Formula & Space group & Theory & Cell volume per atom [Å³/atom] & expt. \\
\hline
B2 O6 Rh1 Y1 & #148 & DFT-r2SCAN & 10.4 & - \\
Cu3 Ni1 O6 & #11 & r²SCAN+U & 10.3 & - \\
Mg4SnB2 & R3m & DFT-r2SCAN & 16.7 & - \\
Ca3 O12 Sc2 Si3 & #230 & DFT-r2SCAN & 11.5 & volume 11.49 Å³/atom (diffraction) \\
As1 C1 Cr2 & #194 & DFT-PBEsol & 10.9 & - \\
Al3 N8 P3 & #212 & DFT-HSE06 & 8.2 & - \\
F2 Mg1 & #60 & r²SCAN+U & 10.7 & F2 Mg1 (P42/mnm): volume 10.87 Å³/atom (diffraction) \\
ZrNbO4 & C2/m & DFT-r2SCAN & 11.9 & - \\
Ho2 O4 Sr1 & #62 & r²SCAN+rVV10 & 14.2 & - \\
SnBi & P-3m1 & r²SCAN+rVV10 & 36.1 & - \\
Ba2 F7 Mn1 & #15 & r²SCAN+U & 15.5 & - \\
Fe1 Ge1 S2 & #81 & r²SCAN+rVV10 & 20.5 & - \\
Al4 F22 H8 N2 Rb3 Ta1 & #1 & DFT-HSE06 & 12.5 & - \\
Ge1 Mn1 Na1 & #129 & DFT-r2SCAN & 21.8 & - \\
In2GeSe2 & R3m & r²SCAN+rVV10 & 28.1 & - \\
O1 V1 & #57 & r²SCAN+U & 10.0 & O1 V1 (Fm-3m): volume 8.74 Å³/atom (diffraction) \\